Simulation summary

- BZO (BaZrO$_{3}$) (I4/mcm): DFT-r2SCAN (remark: doubtful; without LO-TO splitting) ω$_{max}$(Γ) 800 1/cm; vs experiment: BaZrO3 (cubic perovskite, Pm-3m): highest zone-centre phonon 516 cm⁻¹ (single crystal, infrared reflectivity with Kramers-Kronig analysis)
- Ni$_{2}$Sc$_{2}$Ge (Immm): DFT-r2SCAN wavenumber of the lowest-lying optical phonon at the Brillouin zone centre (negative if imaginary) 120.9 1/cm
- Au$_{2}$KCs$_{3}$AsP (Pm), +2% biaxial strain in (001), no Poisson relaxation: DFT-r2SCAN theoretical lowest direct band-gap energy E$_{dir}$ 1.141 eV
- HgBe$_{3}$Te$_{4}$ (P$\bar{4}$3m), +1.5% (110) biaxial strain: DFT-PBEsol (remark: doubtful) ε$_{s}$ 11.7
- Cu$_{2}$ZnSrAs$_{2}$ (P$\bar{3}$m1): BEEF-vdW average volume per atom 19.2 Å³ per atom
- TiScP$_{2}$ (R$\bar{3}$m), at 15 GPa: MACE-MPA-0 (machine-learned potential) (remark: without LO-TO splitting) ω$_{max}$(Γ) 406 1/cm
- PdRhTi$_{4}$ (P4/mmm), -3% (001) biaxial strain: PET-OMat-S (machine-learned potential) (remark: without LO-TO splitting) ω$_{max}$(Γ) 320 1/cm
- In4AlN3Sb2 (Cm): DFT-HSE06 DOS near E$_{F}$ (about ±0.4 eV) 0.170 states/eV per atom
- Al$_{2}$In$_{2}$PSb$_{3}$ (R3m): MACE-MPA-0 (machine-learned potential) formation enthalpy -0.14 eV/atom
- HfNb2TiN2 (Pm): DFT-r2SCAN mean bond length between the Nb site and its 3 nearest neighbours 2.185 angstrom
- BFCl2 (Cmcm), at 1.5 GPa: rVV10 theoretical band gap E$_{g}$ 4.81 eV
- Sr$_{3}$BaO$_{4}$ (Pm$\bar{3}$m), -2% (001) biaxial strain: LDA+SOC (remark: without LO-TO splitting) ω$_{max}$(Γ) 333 1/cm
- Zn$_{2}$AgRu (Fm$\bar{3}$m): PET-MAD-S 1.6 (machine-learned potential) wavenumber of the lowest-lying optical phonon at the Brillouin zone centre (negative if imaginary) 150.2 1/cm
- InBP2 (Pmc21): M06-2X theoretical lowest direct band-gap energy E$_{dir}$ 3.163 eV
- copper indium selenide (CuInSe$_{2}$) (P3m1): DFT-PBEsol formation enthalpy -0.35 eV/atom; vs experiment: CuInSe2 (I-42d): formation enthalpy -200 kJ/mol
- K2SCl6 (Fm-3m): DFT-PBEsol formation enthalpy -1.07 eV/atom
- HgZn$_{2}$CdSe$_{3}$Te (Cm): LAK theoretical band gap E$_{g}$ 0.54 eV
- Au2AgPd3In2 (C222): DFT-r2SCAN DOS near E$_{F}$ (about ±0.2 eV) 0.332 states/eV per atom, VRH shear modulus G 29.76 GPa, Young's modulus (Voigt–Reuss–Hill average) 83.32 GPa, polycrystalline Poisson's ratio ν (Hill average) 0.400, polycrystalline longitudinal elastic wave velocity v$_{l}$ 3.731 km s⁻¹, transverse acoustic velocity v$_{T}$ in polycrystalline form 1.526 km s⁻¹
- tin(IV) selenide (SnSe$_{2}$) (I$\bar{4}$2d): DFT-r2SCAN crystal density 4.713 g/cm³, nearest-neighbor distance averaged over all atoms 2.548 angstrom, lattice parameter a 6.093 angstrom, c lattice constant 10.50 angstrom, mean bond length between the Sn site and its 4 nearest neighbours 2.548 angstrom; vs experiment: SnSe2 (trigonal, P-3m1): density 6.01 g/cm³
- Mg$_{4}$Ba$_{2}$Se$_{5}$S (C2): PET-OMat-S (machine-learned potential) K$_{0}$ 45 GPa
- Cd$_{3}$MgOTe$_{3}$ (Pm): LAK (remark: doubtful: it includes the strain energy of another functional's geometry) formation enthalpy -0.77 eV/atom
- InGa$_{3}$P$_{3}$Bi (R3m): r²SCAN+SOC DOS near E$_{F}$ (about ±0.2 eV) 0.318 states/eV per atom
- In$_{2}$ScY$_{2}$ (Immm): DFT (LDA) theoretical band gap E$_{g}$ 0.00 eV
- vanadium(IV) sulfide (VS$_{2}$) (R$\bar{3}$m), constrained to the NbS$_{2}$ lattice: DFT-r2SCAN magnetic moment 0.33 Bohr magnetons per atom
- Ta$_{2}$BaK$_{2}$O$_{7}$ (I4/mmm), at 16 GPa: DFT-r2SCAN average volume per atom 13.2 Å³ per atom
- MgCu2SiSeTe3 (Cm), +2.25% biaxial strain in the (001) plane: PET-MAD-S 1.6 (machine-learned potential) wavenumber of the lowest-lying optical phonon at the Brillouin zone centre (negative if imaginary) 55.06 1/cm
- InAgPdAu (Pmmm): DFT-HSE06 average volume per atom 17.5 Å³ per atom
- Ni$_{2}$RuMo (Pmm2): DFT-r2SCAN electron-phonon interaction constant lambda 0.494, average distance an electron travels between collisions at room temperature 3.805 nm
- NaIn2GaI4 (P2/m), +0.75% uniaxial strain along [001]: DFT-r2SCAN average volume per atom 38.7 Å³ per atom
- dilead trioxide (Pb$_{2}$O$_{3}$) (P2$_{1}$/c), at 16 GPa: r²SCAN50 theoretical band gap E$_{g}$ 4.27 eV
- LT-zirconium(IV) molybdate, uniaxial strain ∥ [001]: +2%: DFT-PBEsol theoretical lowest direct band-gap energy E$_{dir}$ 3.289 eV
- Ba3CdN2O (P4/mmm): SevenNet-0 (machine-learned potential) VRH shear modulus G 23.11 GPa, Young's modulus (Voigt–Reuss–Hill average) 60.09 GPa, elastic modulus C$_{11}$ 69.28 GPa, elastic modulus C$_{12}$ 32.06 GPa, elastic modulus C$_{13}$ 38.23 GPa, elastic modulus C$_{33}$ 107.1 GPa